Calculated properties

Task: estimate the r²SCAN+rVV10 result for HfTaSe4 (No. 12).
Answer: net spin moment 0.00 Bohr magnetons per atom

Q: What does DFT (r2SCAN) give for Ca4Nb25O40 (No. 10)?
A: The net spin moment is 0.00 Bohr magnetons per atom.

Q: What does DFT (r2SCAN) give for K3ThF7 (Cm)?
A: The net spin moment is 0.00 Bohr magnetons per atom.

Q: What does DFT (r2SCAN) give for La2Pd21P6 (No. 225)?
A: The net spin moment is 0.00 Bohr magnetons per atom.

Q: What does r²SCAN+rVV10 give for Hg4TeSeS2 (No. 121)?
A: The net spin moment is 0.00 Bohr magnetons per atom.

Task: estimate the DFT (r2SCAN) result for SrMn4O8 (C2/m).
Answer: net spin moment 0.00 Bohr magnetons per atom

Task: estimate the hybrid DFT (HSE06) result for Zn2AsI (No. 122).
Answer: net spin moment 0.00 Bohr magnetons per atom

Task: estimate the DFT (r2SCAN) result for Ra2CuScO4 (No. 123).
Answer: net spin moment 0.00 Bohr magnetons per atom

Q: What does r²SCAN+U+rVV10 give for Mg2MnF6 (No. 162) (remark: the magnetic order is undecided)?
A: The net spin moment is 0.00 Bohr magnetons per atom.

Q: What does optB86b-vdW give for AgOCN (No. 11)?
A: The net spin moment is 0.00 Bohr magnetons per atom.

Task: estimate the r²SCAN+rVV10 result for AgSnSe2 (No. 166).
Answer: net spin moment 0.00 Bohr magnetons per atom

Q: What does r²SCAN+rVV10 give for NaAsTe2 (No. 166)?
A: The net spin moment is 0.00 Bohr magnetons per atom.

Task: estimate the DFT (r2SCAN) result for Y3Co4 (No. 12).
Answer: net spin moment 0.00 Bohr magnetons per atom

Q: What does DFT (r2SCAN) give for ScNbGe (I4/mmm) (remark: the magnetic order is undecided)?
A: The net spin moment is 0.00 Bohr magnetons per atom.

Q: What does DFT (r2SCAN) give for YMn6Sn4Ge2 (No. 191)?
A: The net spin moment is 0.00 Bohr magnetons per atom.
Experimentally, it has a saturation moment per atom of 0.9846 μB (hexagonal, Ge on 2c, single crystal, 1.8 K, DC magnetization).

Q: What does DFT (r2SCAN) give for Bi2FeS4 (No. 62)?
A: The net spin moment is 0.00 Bohr magnetons per atom.